First-principles data

r2SCAN+rVV10 predicts that Pd2IBrCl2 (space group Pc) has a ΔHf of -0.50 eV/atom.
r²SCAN gives Y₂Fe₃Ga₃Se₁₂ (space group P6₃) a ΔHf of -0.87 eV/atom.
r2SCAN+U gives KZnFeF₆ (space group Imma) a ΔHf of -2.73 eV/atom.
GGA-PBE gives Ho₃Ru₇B₂ (space group R-3m) a ΔHf of -0.34 eV/atom.
r²SCAN predicts that YPd₂Si₂ (space group P4/nmm) has a ΔHf of -0.92 eV/atom.
r2SCAN+rVV10 gives Te2SO7 (space group Pmn21) a ΔHf of -1.27 eV/atom.
r²SCAN predicts that KNa₄Au (space group I4/mcm) has a ΔHf of -0.11 eV/atom.
r²SCAN predicts that TiVH₄ (space group R-3m) has a ΔHf of -0.39 eV/atom.
r²SCAN predicts that MgTi2V2N5 (space group Pm) has a ΔHf of -1.51 eV/atom.
r²SCAN predicts that Zr₂CS (space group P-6m2) has a ΔHf of -1.52 eV/atom.
r²SCAN predicts that La₂FeGaO₆ (space group Amm2) has a ΔHf of -2.73 eV/atom.
GGA-PBE predicts that Cs₂HfSe₃ (space group Cmcm) has a ΔHf of -1.39 eV/atom.
GGA-PBE predicts that GdCuZn (space group Imm2) has a ΔHf of -0.32 eV/atom.
r2SCAN+U gives CaMnCr₂O₆ (space group Amm2) a ΔHf of -2.48 eV/atom.
r2SCAN+U predicts that AgMnF3 (space group R3m) has a ΔHf of -2.17 eV/atom.
r²SCAN predicts that NbSi (space group Cmcm) has a ΔHf of -0.61 eV/atom.
r2SCAN+rVV10 predicts that CrMnP₈ (space group P1) has a ΔHf of -0.34 eV/atom.
HSEsol gives Na₂Be₂AsP (space group Pmma) a ΔHf of -0.51 eV/atom.
r²SCAN gives Ca₂CrRuO₆ (space group R-3) a ΔHf of -2.42 eV/atom.
r²SCAN predicts that BeMnN2 (space group I-42d) has a ΔHf of -0.60 eV/atom.
In experiments on LiAlO2 (P41212), the formation enthalpy is -1190 kJ/mol (298 K, Kubaschewski's thermochemical tables). r²SCAN predicts that LiAlO₂ (space group Cccm) has a ΔHf of -2.94 eV/atom.
r2SCAN+U predicts that ZnCo₂F₆ (space group P4₂/mnm) has a ΔHf of -2.44 eV/atom.
r²SCAN predicts that TlSbO₃ (space group R-3) has a ΔHf of -1.40 eV/atom.
r²SCAN gives Na₂AgI₄ (space group P1) a ΔHf of -0.92 eV/atom.